Computed values

PET-OMat-S (machine-learned potential) predicts that trigonal InAl2Bi3 [P3m1] (remark: without LO-TO splitting) has a highest phonon wavenumber at q = 0 (without LO–TO splitting) of 272 1/cm.
r2SCAN meta-GGA gives hexagonal HfMoN2 [P-6m2] (remark: without LO-TO splitting) a highest phonon wavenumber at q = 0 (without LO–TO splitting) of 599 1/cm.
MACE-MPA-0 (machine-learned potential) gives orthorhombic CoPt2Ni [Pmm2] (remark: without LO-TO splitting) a highest phonon wavenumber at q = 0 (without LO–TO splitting) of 216 1/cm.
DFT (PBEsol) predicts that tetragonal AgCuAl2Se4 [I-4] (remark: without LO-TO splitting) has a highest phonon wavenumber at q = 0 (without LO–TO splitting) of 361 1/cm.
DFT (PBEsol) predicts that tetragonal Cd2ZnTe3 [I-4m2] ([001] axis strained by -3%, remaining dimensions unchanged) (remark: without LO-TO splitting) has a highest phonon wavenumber at q = 0 (without LO–TO splitting) of 181 1/cm.
SevenNet-0+D3(BJ) (machine-learned potential) predicts that monoclinic HfPtS4 [P2/m] (remark: without LO-TO splitting) has a highest phonon wavenumber at q = 0 (without LO–TO splitting) of 340 1/cm.
In the lab, unstrained GaN (P63mc) shows a highest zone-centre phonon of 692 cm⁻¹ (300 K, inelastic x-ray scattering). PET-OMat-S (machine-learned potential) gives wurtzite GaN [P63mc] (+0.5% uniaxial strain along [11-20]) (remark: without LO-TO splitting) a highest phonon wavenumber at q = 0 (without LO–TO splitting) of 669 1/cm.
SevenNet-0+D3(BJ) (machine-learned potential) gives orthorhombic ordered Sn0.5Si0.5PbO4 [Cmm2] (remark: without LO-TO splitting) a highest phonon wavenumber at q = 0 (without LO–TO splitting) of 729 1/cm.
PET-OMAD-S (machine-learned potential) gives monoclinic ordered CdS0.375Se0.625 [P2/m] (remark: without LO-TO splitting) a highest phonon wavenumber at q = 0 (without LO–TO splitting) of 214 1/cm.
When MgTiO3 (R-3) is measured, the highest zone-centre phonon is 714 cm⁻¹ (powder, 293 K, Raman spectroscopy). DFT (PBEsol) gives LiNbO3-type MgTiO3 [R3c] (remark: without LO-TO splitting) a highest phonon wavenumber at q = 0 (without LO–TO splitting) of 782 1/cm.
Experiment gives Sr2ZnWO6 (P21/c) at ambient pressure a highest zone-centre phonon of 855 cm⁻¹ (powder, Raman). PET-OMat-S (machine-learned potential) gives Sr2ZnWO6 [Fm-3m] (at 8 GPa) (remark: without LO-TO splitting) a highest phonon wavenumber at q = 0 (without LO–TO splitting) of 880 1/cm.
DFT (PBE) predicts that a 2D form of GaS (uniaxial strain of +1.5% in the sheet plane, transverse to the shortest primitive vector) (remark: without LO-TO splitting) has a highest phonon wavenumber at q = 0 (without LO–TO splitting) of 354 1/cm.
MACE-MPA-0 (machine-learned potential) gives rhombohedral In4Ga3P2As5 [R3m] (remark: without LO-TO splitting) a highest phonon wavenumber at q = 0 (without LO–TO splitting) of 321 1/cm.
Experiment gives unstrained KTaO3 (Pm-3m) a highest zone-centre phonon of 546 cm⁻¹ (single crystal, 300 K, hyper-Raman scattering). DFT (PBEsol) gives cubic KTaO3 [Pm-3m] (+2.4% (111) biaxial strain, out-of-plane dimension fixed) (remark: doubtful; without LO-TO splitting) a highest phonon wavenumber at q = 0 (without LO–TO splitting) of 482 1/cm.
PET-OMAD-S (machine-learned potential) gives orthorhombic ordered Sc0.75Al0.25N [Cmmm] ((001) plane strained biaxially by +0.8%) (remark: without LO-TO splitting) a highest phonon wavenumber at q = 0 (without LO–TO splitting) of 694 1/cm.
DFT (PBEsol) gives trigonal NbMoN2 [P-3m1] (remark: without LO-TO splitting) a highest phonon wavenumber at q = 0 (without LO–TO splitting) of 611 1/cm.
DFT (PBEsol) gives Ta2WC3 [C2/m] (remark: without LO-TO splitting) a highest phonon wavenumber at q = 0 (without LO–TO splitting) of 708 1/cm.
Experiment gives SiO2 (rutile (stishovite), P42/mnm) a highest zone-centre phonon of 967 cm⁻¹ (Raman scattering). non-SCC DFTB (tight binding) gives orthorhombic tridymite (SiO2) [C222_1] (remark: without LO-TO splitting) a highest phonon wavenumber at q = 0 (without LO–TO splitting) of 1241 1/cm.
Measurements on Si0.5Ge0.5 (diamond-type random alloy, Fd-3m) find a highest zone-centre phonon of 490 cm⁻¹ (film, 300 K, Raman scattering). DFT (PBE) gives orthorhombic ordered Si0.5Ge0.5 [Imm2] ((001) plane strained biaxially by -2%) (remark: without LO-TO splitting) a highest phonon wavenumber at q = 0 (without LO–TO splitting) of 482 1/cm.
MACE-MPA-0 (machine-learned potential) gives rhombohedral HfWC2 [R-3m] (remark: without LO-TO splitting) a highest phonon wavenumber at q = 0 (without LO–TO splitting) of 651 1/cm.
PET-OMat-S (machine-learned potential) predicts that monoclinic PtNi2GeSi2 [Pm] (remark: without LO-TO splitting) has a highest phonon wavenumber at q = 0 (without LO–TO splitting) of 385 1/cm.
GFN1-xTB (tight binding) gives hcp Ir [P6_3/mmc] ((0001) plane strained biaxially by -2%) (remark: without LO-TO splitting) a highest phonon wavenumber at q = 0 (without LO–TO splitting) of 102 1/cm.
SevenNet-l3i5 (machine-learned potential) predicts that ThOs2B2 [Fddd] (+1.5% biaxial strain in the (010) plane) (remark: without LO-TO splitting) has a highest phonon wavenumber at q = 0 (without LO–TO splitting) of 780 1/cm.
r2SCAN meta-GGA gives trigonal In2GaAs2Sb [P-3m1] (remark: without LO-TO splitting) a highest phonon wavenumber at q = 0 (without LO–TO splitting) of 150 1/cm.
r2SCAN meta-GGA predicts that LiRhAl2 [Fm-3m] (remark: without LO-TO splitting) has a highest phonon wavenumber at q = 0 (without LO–TO splitting) of 463 1/cm.
DFT (PBEsol) predicts that VW3 [Cmmm] (remark: without LO-TO splitting) has a highest phonon wavenumber at q = 0 (without LO–TO splitting) of 276 1/cm.
DFT-LDA predicts that rhombohedral ordered Cd0.25Zn0.75S0.25Se0.75 [R3m] (remark: without LO-TO splitting) has a highest phonon wavenumber at q = 0 (without LO–TO splitting) of 292 1/cm.
PET-OMat-S (machine-learned potential) predicts that In2GaN2As [P3m1] (remark: without LO-TO splitting) has a highest phonon wavenumber at q = 0 (without LO–TO splitting) of 564 1/cm.
MACE-MPA-0 (machine-learned potential) gives orthorhombic SnPb3Ge4 [Pmm2] (remark: without LO-TO splitting) a highest phonon wavenumber at q = 0 (without LO–TO splitting) of 169 1/cm.
PET-MAD-S 1.6 (machine-learned potential) predicts that zinc-blende GaBi [F-43m] (-2% biaxial strain in the (110) plane) (remark: without LO-TO splitting) has a highest phonon wavenumber at q = 0 (without LO–TO splitting) of 197 1/cm.
MACE-MPA-0 (machine-learned potential) predicts that tetragonal Fe3CoPtNi [P4mm] (remark: without LO-TO splitting) has a highest phonon wavenumber at q = 0 (without LO–TO splitting) of 231 1/cm.
MACE-MPA-0 (machine-learned potential) gives rhombohedral MgAl2ZrO6 [R32] (remark: without LO-TO splitting) a highest phonon wavenumber at q = 0 (without LO–TO splitting) of 733 1/cm.